Simulation summary

| Formula | Space group | lab value | Theory | C33 [GPa] | C44 [GPa] | C66 [GPa] |
|---|---|---|---|---|---|---|
| C49 zirconium disilicide | - | - | OFR2 | 287 | 106 | 110 |
| Nb$_4$AlC$_3$ | P6$_3$/mmc | - | r²SCAN+D3 | 372 | 176 | 160 |
| rock-salt HfC | Fm-3m | C44 180 GPa | rev-vdW-DF2 | 534 | 171 | 171 |
| euclase (BeAlSiO$_4$(OH)) | - | - | revTPSS | 305 | 100 | 77.9 |
| Nb$_2$AlC MAX phase | - | - | revPBE+D3 | 328 | 162 | 117 |
| Be3Mn4Si3O12S | P-43n | - | PBE0 | 175 | 56.3 | 56.3 |
| V | Im-3m | C44 43.4 GPa (bcc, 298 K) | vdW-DF-cx | 284 | 17.6 | 17.6 |
| orthorhombic Fe$_7$C$_3$ | Pnma | - | DFT-PBEsol | 458 | 129 | 67.3 |
| Cu3SbSe4 | I-42m | - | r²SCAN0 | 87.8 | 39.4 | 40.2 |
| spinel zinc chromite | - | - | HSE06+D3 | 293 | 99.1 | 99.1 |
| CsCl-type cesium bromide | - | C44 7.5 GPa (CsCl structure, single crystal, 298 K, adiabatic, ultrasonic) | DFT (r2SCAN) | 30.5 | 8.1 | 8.1 |
| Be$_3$Al$_2$Si$_6$O$_{18}$ beryl | - | C33 283.4 GPa (hexagonal, single crystal, 298 K), C44 66.1 GPa (hexagonal, single crystal, 298 K), C66 86.6 GPa (beryl, single crystal, bending and twisting rods) | HSEsol | 296 | 65.8 | 89.8 |